DFT results

Task: estimate the HSE06 result for Au$_5$Cr in Cmmm.
Answer: net moment 0.00 μB/atom

Task: estimate the HSE06+D3(BJ) result for Sc$_2$Si$_4$O$_{11}$ in P$\bar{1}$.
Answer: calculated smallest direct gap 6.148 eV, shear modulus (Hill average) 31.11 GPa, Young's modulus (Hill average) 81.10 GPa and Poisson's ratio (Hill average) 0.303

Task: estimate the PBEsol+DMFT result for Ru3Ga in Fm-3m.
Answer: largest lasting moment of a d shell in the paramagnet 0.867 μB, largest instantaneous moment of a d shell 1.766 μB and mass enhancement of the quasiparticles 1.925

Task: estimate the HSE06 result for chalcopyrite magnesium silicon phosphide (-0.75% [001] uniaxial strain).
Answer: calculated band gap 1.96 eV
In the lab, unstrained MgSiP2 (chalcopyrite, I-42d) shows a band gap of 2.34 eV (UV-vis-NIR transmittance).